According to MVS, ordered SnSe0.25Te0.75 in P4/mmm (on the lattice of Pb4SeTe3) (remark: doubtful: so small a gap may close between the k-points) has a computed VBM–CBM gap of 0.0 eV.
At the DFT-HSE06 level, ScAgTe2 in P3m1 shows a computed VBM–CBM gap of 1.3 eV.
At the WC level, ordered Sn0.1Si0.3Ge0.6 in Cm shows a computed VBM–CBM gap of 0.2 eV.
At the optB86b-vdW+SOC level, Fe3PdO in Pm-3m (on the lattice of Fe3PdN) shows a computed VBM–CBM gap of 0.0 eV.
According to optB88-vdW, Cs2Na2Cd2Te3Se in C2 has a computed VBM–CBM gap of 1.1 eV.
At the DFT-HSE06 level, La3YS6 in P3m1 (-1% biaxial strain in the (11-20) plane) shows a computed VBM–CBM gap of 3.0 eV.
According to DFT-PBEsol, HfSn3O8 in P-4m2 (-1% uniaxial strain along [001]) has a computed VBM–CBM gap of 2.2 eV.
According to HSEsol, ZnTi5 in P-6m2 has a computed VBM–CBM gap of 0.0 eV.
According to DFT-HSE06, LaCO3F in P-62m has a computed VBM–CBM gap of 6.8 eV.
According to PBEsol+D3, MgHg4STe4 in Imm2 (-2% uniaxial strain along [001]) has a computed VBM–CBM gap of 0.0 eV.
According to DFT-PBEsol, La4Sc in I4/m has a computed VBM–CBM gap of 0.0 eV.
At the HISS level, ceria (cerium(IV) oxide) in Fm-3m shows a computed VBM–CBM gap of 4.3 eV. In experiments on it, the band gap is 3.2 eV (fluorite, single crystal, UV-visible absorption).
At the DFT (LDA) level, BaN3Cl in P21/m shows a computed VBM–CBM gap of 4.1 eV.
According to DD-RSH-CAM, ZnPSe2S in P-1 has a computed VBM–CBM gap of 2.9 eV.
According to AM05, CdGa2Se4 (cadmium selenogallate) in P-42m has a computed VBM–CBM gap of 1.0 eV. As measured, CdGa2Se4 (I-4) has a band gap of 2.43 eV (single crystal, photoelectric measurements).
According to r2SCAN0, AgMnAlTe3 in Cm (remark: not the ground state) has a computed VBM–CBM gap of 2.3 eV.
According to RS-DDH+SOC, Na2ScF5 in Immm (at 6 GPa) has a computed VBM–CBM gap of 11.6 eV.
According to SOGGA, Ca2PdAu in Fm-3m (-1% biaxial strain in the (110) plane) has a computed VBM–CBM gap of 0.0 eV.
At the vdW-DF3-opt1 level, Cd3Zn3S2Se4 in P3m1 shows a computed VBM–CBM gap of 0.7 eV.
According to DFT-PBEsol, ordered Mg0.5Zn0.5Te in I-42d (+1% biaxial strain in the (110) plane) has a computed VBM–CBM gap of 1.7 eV.
At the HSE06+D3(BJ) level, Bi4SSe3Te2 in R3m shows a computed VBM–CBM gap of 0.9 eV.
According to GW (G₀W₀@HSE06), alpha-germanium monoselenide has a computed VBM–CBM gap of 1.4 eV. In experiments on GeSe (Pnma), the band gap is 1.0 eV (single crystal, optical absorption).
According to LAK, Sc2InN3 in C2/c has a computed VBM–CBM gap of 2.0 eV.
According to B3PW91, MgPbCdZnTe4 in P2/m (on the lattice of MgPbCdSnTe4) has a computed VBM–CBM gap of 0.9 eV.